Computed values

r²SCAN gives NiPd [R-3m] a magnetic moment per atom of 0.56 μB/atom. HSE06@PBE gives AlAs₃Ga₂ [Cm] a computed minimum vertical band gap of 1.150 eV. r²SCAN predicts that Ge₃O₉Sn₂Zr [P-3m1] has a V/N of 13.8 Å³ per atom. PW91 gives Co4MgGe [P-6m2] a magnetic moment per atom of 0.55 μB/atom. PBEsol predicts that InGa2P3 [P63mc] (on the lattice of InGa2As3) has a computed E_gap of 0.26 eV. PET-OMat-S (machine-learned potential) gives wurtzite lithium iodide (biaxial ε∥ = -1.2%, (0001) plane) a V/N of 32.9 Å³ per atom. When unstrained LiI (Fm-3m) is measured, the volume is 27.00 Å³/atom (diffraction). LDA gives MoS₈TiZr₂ [P2/m] (lattice fixed to that of Zr₂TiMoSe₈) a DOS near EF (about ±0.4 eV) of 0.456 states/eV per atom and a max. atomic spin moment ms of 0.000 Bohr magnetons. PBEsol predicts that TiHfCN [R-3m] (+2% uniaxial strain along [11-20]) has a V/N of 10.9 Å³ per atom. PBE gives Al₃CrO₆ [R3] a max. atomic spin moment ms of 2.389 Bohr magnetons. PBE gives Al2PAs [P-4m2] an a-axis length of 3.973 Å, a unit cell dimension c of 5.616 Å, a D_calc of 2.995 g/cm^3, a mean NN distance of 2.418 Å, a d_min(As–first shell) of 2.462 Å and a maximum first-shell As–neighbour separation r_max of 2.462 Å. PBE predicts that La₂Nb₂O₉ [C2/m] has a V/N of 15.1 Å³ per atom. PBE+D3(BJ) predicts that ordered NbS₀.₇₅Se₁.₂₅ [P3m1] has a computed E_gap of 0.00 eV. PBE predicts that Al₃InN₆Sc₂ [Amm2] (under biaxial strain of +2% in the (001) plane, other dimensions fixed) (remark: doubtful) has a maximum first-shell Al–neighbour separation r_max of 2.243 Å. PET-OMat-S+D3(BJ) (machine-learned potential) predicts that B₇N₈Sc [Cmm2] has a V/N of 8.9 Å³ per atom. PBE gives Co₆FePt [P4/mmm] a magnetic moment per atom of 1.64 μB/atom. PBE predicts that calcium chloride [Fm-3m] has a computed E_gap of 4.87 eV. In the lab, CaCl2 (Pnnm) shows a band gap of 10.5 eV (single crystal, XPS and quantum yield).